DFT results

Within PBE, β-cuprous mercuric iodide is found to have an effective mass of electrons of 0.18 mₑ.

Experimentally, unstrained CuCl (F-43m) has an electron mass of 0.43 m_e (experimental value from a literature table). wurtzite CuCl (P63mc) (+1.6% uniaxial strain along [1-100], other dimensions held) was studied in LDA, where its effective mass of electrons equals 0.18 mₑ.

Measurements on BaTiO3 (P4mm) find an electron mass of 6.5 m_e (n-type). tetragonal barium titanium oxide (P4mm) ((100)-plane biaxial strain: +1.5%) was studied in revPBE, where its effective mass of electrons equals 0.64 mₑ.

Within PBE, TiZrCa2O6 (Fm-3m) is found to have an effective mass of electrons of 0.61 mₑ.

Within PBE, Ta2LuLaO8 (C2) (-3.6% equibiaxial strain in (100), other strain components zero) is found to have an effective mass of electrons of 1.47 mₑ.

calcium bromide chloride (CaBrCl) (P2/m) was studied in rSCAN, where its effective mass of electrons equals 0.65 mₑ.

Within WC, Bi2S2Te (I41md) is found to have an effective mass of electrons of 0.89 mₑ.

Within PBE, MgZnBr4 (Cmmm) is found to have an effective mass of electrons of 0.28 mₑ.

Within PBE, ordered Ga1.5Al0.5O3 (R3) (+2% equibiaxial strain in (0001), other strain components zero) is found to have an effective mass of electrons of 0.24 mₑ.

Bi2Sr2Se5 (P-3m1) was studied in LDA (VWN), where its effective mass of electrons equals 0.18 mₑ.

Within PBE, MgB2ZrO6 (R-3) is found to have an effective mass of electrons of 2.57 mₑ.

ordered Si2.5Ge0.5N4 (Pm) ((001)-plane biaxial strain: +2%) was studied in PBE+D3, where its effective mass of electrons equals 0.51 mₑ.

Within PBEsol, AlF3 (Pm-3m) is found to have an effective mass of electrons of 0.54 mₑ.

Lu2MgO4 (I4/mmm) was studied in r²SCAN+rVV10, where its effective mass of electrons equals 0.50 mₑ.

MgGeN2 (R3m) was studied in PBEsol (remark: doubtful: the gap is so narrow that the bands may be inverted), where its effective mass of electrons equals 0.10 mₑ.

Zr2N2S (P-3m1) (-2.4% biaxial strain in the (11-20) plane) was studied in PBEsol, where its effective mass of electrons equals 0.44 mₑ.

ordered In0.75Ga0.25Se (P3m1) (uniaxial strain ∥ [0001]: +0.5%) was studied in r²SCAN+D3(BJ), where its effective mass of electrons equals 0.12 mₑ.

Within PBE, Sn2ZnCdO6 (R3) (strained +2.4% in shear between [0001] and [11-20]) is found to have an effective mass of electrons of 0.16 mₑ.

Sc4O4TeSe (Cmmm) was studied in PBEsol (remark: doubtful), where its effective mass of electrons equals 2.04 mₑ.

Within PBE+D3(BJ), Sn3S4Se2 (P3m1) is found to have an effective mass of electrons of 0.34 mₑ.

Within LDA, vacancy-ordered double perovskite cesium hexachlorotellurate (Fm-3m) (uniaxial strain ∥ [110]: -1.5%) (remark: doubtful) is found to have an effective mass of electrons of 0.48 mₑ.

HfTiSr2O6 (Amm2) was studied in r2SCAN (remark: doubtful), where its effective mass of electrons equals 1.91 mₑ.

Within LAK, Sn2GeSiO8 (R3m) is found to have an effective mass of electrons of 0.42 mₑ.

InBN2 (P-4m2) was studied in PBEsol, where its effective mass of electrons equals 0.16 mₑ.